Computed values

SnSiN2O [Cc] / DFT-PBE / elastic Debye temperature: 458.5 K
orthorhombic In2GaN2As [Imm2, No. 44] / DFT-PBEsol / elastic Debye temperature: 346.9 K
rhombohedral ordered In0.2Ga0.6Al0.2N [R3m, No. 160] / GFN1-xTB (tight binding) / elastic Debye temperature: 416.2 K
orthorhombic Al4P3N [Amm2, No. 38] / GFN1-xTB (tight binding) / elastic Debye temperature: 474.2 K
trigonal InAl2As3 [P3m1, No. 156] / DFT-PBEsol / elastic Debye temperature: 318.0 K
Cd2SeTe [R3m] / SevenNet-l3i5 (machine-learned potential) / elastic Debye temperature: 158.9 K
orthorhombic ordered In0.5Ga0.5P0.5Sb0.5 [Pmm2, No. 25] / DFT (LDA) / elastic Debye temperature: 274.1 K
orthorhombic ordered Ga0.2Al0.8P [Imm2, No. 44] / MACE-MPA-0+D3(BJ) (machine-learned potential) / elastic Debye temperature: 484.8 K
y-Y2Si2O7 / DFT-PBE / elastic Debye temperature: 540.2 K
Li2TaSbO6 [R3] / DFT-PBEsol / elastic Debye temperature: 601.4 K
monoclinic Ga5AlAs6 [Cm, No. 8] / GFN1-xTB (tight binding) / elastic Debye temperature: 284.6 K
bcc Sb / PBE+D3(BJ) / elastic Debye temperature: 214.7 K [experiment: Sb (R-3m): Debye temperature 211 K (low-temperature value)]
ZnO / DFT (LDA) / elastic Debye temperature: 390.2 K [experiment: Debye temperature 416 K]
alpha-LiBi / DFT-r2SCAN / elastic Debye temperature: 159.4 K [experiment: Debye temperature 133 K (calorimetric, T^3 term of low-temperature heat capacity in 1 kOe)]
orthorhombic ordered Mg0.5Cd0.5Se0.75Te0.25 [Pmm2, No. 25] / DFT-PBE / elastic Debye temperature: 196.6 K
monoclinic ordered Sn0.25Ge0.375Si0.375 [Pm, No. 6] / PET-OMAD-S (machine-learned potential) / elastic Debye temperature: 300.8 K